First-principles data

Q: What does PET-OMAD-S (machine-learned potential) give for Na₂PtH₄ (I4/mmm) (-3% (100) biaxial strain)?
A: The cell volume per atom is 12.2 Å^3/atom.
As measured, unstrained Na2PtH4 (I4/mmm) has a volume of 13.49 Å³/atom (diffraction).

Q: What does PET-MAD-S 1.6 (machine-learned potential) give for AlNbO₄ (Imm2) (+1% (001) biaxial strain)?
A: The cell volume per atom is 16.7 Å^3/atom.

Q: What does DFT (PBE) give for W₂CrO₉ (Cmmm)?
A: The cell volume per atom is 14.6 Å^3/atom.

Q: What does DFT (PBEsol) give for Mg3MnZn2O6 (P3m1) (P3m1 order with 0% unlike pairs)?
A: The cell volume per atom is 12.1 Å^3/atom.

Task: estimate the MACE-MPA-0 (machine-learned potential) result for SnSb2S2Te2 (I-4m2).
Answer: cell volume per atom 28.9 Å^3/atom

Q: What does r²SCAN+D3(BJ)-ATM give for InGa₃Te₂Se₂ (P3m1) (uniaxial strain ε = +1% along [0001])?
A: The cell volume per atom is 29.1 Å^3/atom.

Q: What does PET-OMat-S (machine-learned potential) give for MnGa2O4 (Fd-3m)?
A: The cell volume per atom is 11.3 Å^3/atom.

Task: estimate the DFT (PBE) result for In₃Na₅O₄ (Pmm2) (uniaxial strain ε = +0.5% along [010]).
Answer: cell volume per atom 18.8 Å^3/atom

Task: estimate the DFT-LDA result for ScYO₃ (P3m1).
Answer: cell volume per atom 11.7 Å^3/atom

Q: What does DFT (PBE) give for BeZnSe₂ (P3m1)?
A: The cell volume per atom is 20.4 Å^3/atom.

Task: estimate the PBE+D3(BJ) result for Sr₂Bi (I4/mmm).
Answer: cell volume per atom 38.5 Å^3/atom
When it is measured, the volume is 36.98 Å³/atom (diffraction).

Q: What does DFT (PBEsol) give for KSe (P6̄2m)?
A: The cell volume per atom is 33.6 Å^3/atom.

Task: estimate the r2SCAN meta-GGA result for sphalerite-type CdTe (uniaxial strain ε = -1.2% along [111]).
Answer: cell volume per atom 35.1 Å^3/atom
In experiments on unstrained CdTe (F-43m), the volume is 34.01 Å³/atom (diffraction).

Q: What does PET-OMat-S (machine-learned potential) give for Ag2CuSn (P3m1) (at 2.5 GPa)?
A: The cell volume per atom is 18.0 Å^3/atom.

Q: What does DFT (PBE) give for PtGeSb2TeSe4 (Cm)?
A: The cell volume per atom is 26.5 Å^3/atom.

Q: What does DFT (PBEsol) give for CrOsO₆ (P4/mbm) (+0.5% (001) biaxial strain)?
A: The cell volume per atom is 12.0 Å^3/atom.

Q: What does PBE+D3(BJ) give for HfSnS₂Se₂ (P3m1) (-3% (0001) biaxial strain)?
A: The cell volume per atom is 22.5 Å^3/atom.

Q: What does DFT (PBEsol) give for FeNiBP (Pm) (4 GPa)?
A: The cell volume per atom is 9.3 Å^3/atom.

Q: What does DFT-LDA give for cubic CsPbF₃ (Pm3̄m)?
A: The cell volume per atom is 21.2 Å^3/atom.
In the lab, CsPbF3 (Pm-3m) shows a volume of 21.77 Å³/atom (diffraction).

Q: What does PBE+D3(BJ) give for HfSSe (P2/m) (+3% (100) biaxial strain)?
A: The cell volume per atom is 24.0 Å^3/atom.

Task: estimate the rigid-ion Morse (force field) result for TiSn2SiO8 (P3m1) (at 1 GPa).
Answer: cell volume per atom 24.0 Å^3/atom

Task: estimate the optB88-vdW result for hcp Nb (P6₃/mmc).
Answer: cell volume per atom 18.8 Å^3/atom
Experiment gives Nb (Im-3m) a volume of 18.56 Å³/atom (diffraction).

Q: What does DFT (PBE) give for HfNbTi₂O₈ (Cm)?
A: The cell volume per atom is 13.3 Å^3/atom.

Task: estimate the DFT (PBEsol) result for PdIrGeSi (Pm).
Answer: cell volume per atom 15.0 Å^3/atom

Q: What does revPBE+D3(BJ) give for Al₆N₃PAs₂ (Cm) (uniaxial strain ε = -1.5% along [001])?
A: The cell volume per atom is 14.7 Å^3/atom.

Task: estimate the DFT (PBEsol) result for GeSiC (P3m1).
Answer: cell volume per atom 13.7 Å^3/atom

Q: What does PET-OMAD-S (machine-learned potential) give for diamond-cubic Ge (Fd-3m)?
A: The cell volume per atom is 22.8 Å^3/atom.
In experiments on it, the volume is 22.64 Å³/atom (298 K, diffraction).

Q: What does DFT (PBEsol) give for LaMn₂Li₃ (P6/mmm)?
A: The cell volume per atom is 18.8 Å^3/atom.

Q: What does SCAN give for KAu₅ (P6/mmm)?
A: The cell volume per atom is 21.2 Å^3/atom.
Experimentally, it has a volume of 20.75 Å³/atom (diffraction).

Q: What does r2SCAN meta-GGA give for ordered GaP₀.₅As₀.₅ (P3m1)?
A: The cell volume per atom is 21.7 Å^3/atom.

Task: estimate the DFT (PBEsol) result for Mn2Pt3Ni3 (P4mm) (+3% uniaxial strain along [100]).
Answer: cell volume per atom 12.9 Å^3/atom

Q: What does MEAM (force field) give for alpha-Ti (+1.6% (0001) biaxial strain)?
A: The cell volume per atom is 17.9 Å^3/atom.
In the lab, unstrained Ti (P63/mmc) shows a volume of 17.66 Å³/atom (diffraction).